| Crystal | Symmetry | measured | Functional | Result |
|---|---|---|---|---|
| La6CoGe2S14 | #143 | - | r2SCAN | mean energy of the filled germanium 4s states measured from the valence band edge -10.18 eV; number of 4p electrons per germanium atom in filled states 2.2; number of 3p electrons per sulfur atom in filled states 4.7; mean energy of the filled sulfur 3p states measured from the valence band edge -2.23 eV |
| Zr5Pb3As | #193 | - | r2SCAN | number of 4s electrons per arsenic atom in filled states 1.5; centroid of the occupied As 4s PDOS (EF = 0) -11.92 eV; number of 4p electrons per arsenic atom in filled states 3.6; centroid of the occupied As 4p PDOS (EF = 0) -4.03 eV |
| BaLa2S4 | #63 | - | r2SCAN+rVV10 | volume 29 Å³/atom |
| Hf4C2Bi | #166 | - | r2SCAN | computed band gap 0.0 eV |
| NbZn3Al3 | R-3m | - | r2SCAN | optical reflectivity R at 450 nm 45 %; optical reflectivity R at 550 nm 41 %; optical reflectivity R at 633 nm 40 %; optical reflectivity R at 650 nm 39 % |
| WSe2 | P-6m2 | WSe2 (single layer, P63/mmc): hole mass 0.54 m_e (monolayer, film, ARPES) | r2SCAN+rVV10 | me* (DOS) 1.8 m_0; effective density of states at the conduction band edge at room temperature 6e+19 cm^-3; energy separation to the next conduction band 0.16 eV; effective mass (holes) 1.0 m_0; valence-band density-of-states effective mass 0.95 m_0; VB effective density of states at room temperature 2.3e+19 cm^-3 |
| CsCrI3 | #60 | - | r2SCAN+U+rVV10 | band gap pressure coefficient -142 meV/GPa; computed slope of Eg versus the natural logarithm of volume 2.10 eV; computed slope of the minimum direct gap vs. ln(V/V0) 1.61 eV; d ln μ/d ln V of the magnetic moment μ 0.11; modulus of hydrostatic compression 14.9 GPa |
| LiTlTiF6 | #149 | - | r2SCAN | splitting of the top two valence bands 1.74 eV |
| ordered TiPdCuGa0.5Al0.5 | #115 | - | r2SCAN | average Bader volume of Ti 9.9 Å3; average Bader volume of Pd 20.7 Å3; average Bader volume of Cu 14.8 Å3; average Bader volume of Ga 14.3 Å3; average Bader volume of Al 8.3 Å3 |
| CaLa2Ni8Pt | R-3m | - | r2SCAN | magnetization 0.12 T; DOS spin polarization at EF -51 % |
| LaCoSn3 | #65 | - | r2SCAN | principal EFG component Vzz at the La site -2.58 ×10²¹ V/m²; ηQ(La) 0.80; absolute value of eQV_zz/h at the lanthanum nucleus 12.8 MHz; highest ν_NQR(La) 2.57 MHz; principal EFG component Vzz at the Co site -3.11 ×10²¹ V/m²; ηQ(Co) 0.16 |
| CeCm4O10 | #139 | - | r2SCAN | interband contribution to ε2 at 0.5 eV 19; interband contribution to ε2 at 0.75 eV 5.7; interband contribution to ε2 at 1 eV 3.0; interband contribution to ε2 at 1.25 eV 1.8; interband contribution to ε2 at 1.5 eV 1.0; interband contribution to ε2 at 2 eV 2.9 |